## GeH3BCl5NSi (P2_1/m), pressure: 2 GPa
PBEsol+D3 results
calculated band gap: 4.7 eV

## V3Zn2 (I4/mmm)
N12 results
lowest optical phonon at the zone centre (negative if imaginary): 111.2 cm⁻¹

## PtNi3Ge2 (P3m1)
r2SCAN meta-GGA results
remark: doubtful: it includes the strain energy of another functional's geometry
formation energy: -0.3 eV/atom

## FeTi2Si2 (P4/mbm)
r2SCAN meta-GGA results
remark: doubtful
volume: 14 Å³/atom

## Ni7Ge (P-6m2), +3.6% (0001) biaxial strain
r2SCAN meta-GGA results
remark: doubtful
volume: 11 Å³/atom

## NbZn2In (P4/mmm)
PBEsol+DMFT results
largest lasting moment of a d shell in the paramagnet: 0.100 μB
largest instantaneous moment of a d shell: 1.743 μB
mass enhancement of the quasiparticles: 1.097

## α-CF4 (C2/c), at 3 GPa
DFT-LDA results
remark: doubtful
hole mass (harmonic mean over directions): 6.820 m_e

## AuGaS2 (I-42d)
DFT-LDA results
lowest optical phonon at the zone centre (negative if imaginary): -29.89 cm⁻¹

## C8H6Te2 (P2_1/c), pressure: 1.5 GPa
HSE06+D3 results
remark: doubtful
electron effective mass: 1.65 m_e

## V2CoNiSi2 (P-4m2), -1% (001) biaxial strain
MACE-MPA-0 (machine-learned potential) results
volume: 14 Å³/atom

## Co2PtNi4 (Imm2)
SevenNet-l3i5 (machine-learned potential) results
bulk modulus: 241 GPa

## SrCaFeGeO6 (F-43m)
DFT (PBEsol) results
magnetic moment: 0.4 μB/atom

## Mg3In2Ge3 (Immm)
PET-OMAD-S (machine-learned potential) results
shear modulus (Hill average): 12.83 GPa
Young's modulus (Hill average): 35.43 GPa
Poisson's ratio (Hill average): 0.381
longitudinal speed of sound in a polycrystal: 3.576 km/s
transverse speed of sound in a polycrystal: 1.571 km/s
elastic Debye temperature: 192.1 K

## YLuAu6 (Pmm2)
r2SCAN meta-GGA results
longest distance from Y to its first shell of neighbours: 3.066 Å

## Sb (Im-3m), at 4 GPa
PBEsol+SOC results
volume: 25 Å³/atom
measured: Sb (R-3m) at ambient pressure: volume 30.20 Å³/atom (diffraction)

## ScTiRu6B (P4_2/mmc)
SevenNet-0 (machine-learned potential) results
transverse speed of sound in a polycrystal: 1.802 km/s
elastic Debye temperature: 251.2 K

## MgTl2HfTe4 (P4/nbm)
SCAN results
remark: doubtful: it includes the strain energy of another functional's geometry
formation energy: -0.6 eV/atom

## TlBiS2 (R3m)
PET-OMat-S (machine-learned potential) results
volume: 28 Å³/atom
measured: TlBiS2 (R-3m): volume 26.59 Å³/atom (295 K, diffraction)

## CoGe (P6_3/mmc), initial structure: wurtzite
PET-OMat-S (machine-learned potential) results
energy relative to the C2/m structure: 455.9 meV/atom

## Cr3GaN (Cmcm), same cell size and shape as Ti3GaN
r2SCAN meta-GGA results
remark: doubtful
shear modulus (Hill average): 71.98 GPa
Young's modulus (Hill average): 166.8 GPa
Poisson's ratio (Hill average): 0.158
longitudinal speed of sound in a polycrystal: 5.492 km/s
transverse speed of sound in a polycrystal: 3.499 km/s
elastic Debye temperature: 480.4 K

## ZrV2N (Cmmm)
HSE06 hybrid DFT results
density of states within about 0.2 eV of the Fermi level: 0.553 states/eV per atom
mean Fermi velocity: 4.582 10⁵ m/s

## V2CrGaO6 (R3)
PBEsol+SOC results
magnetic moment: 0.1 μB/atom

## Fe7Pt2Ni5 (P4/mmm)
r2SCAN meta-GGA results
density of states within about 0.4 eV of the Fermi level: 0.649 states/eV per atom
spin polarisation near the Fermi level: -54.49 %
largest spin moment on one atom: 2.989 μB

## Sb2S3 (R-3c), pressure: 1.5 GPa
HSE06+BSE results
median energy of the optical transitions: 3.721 eV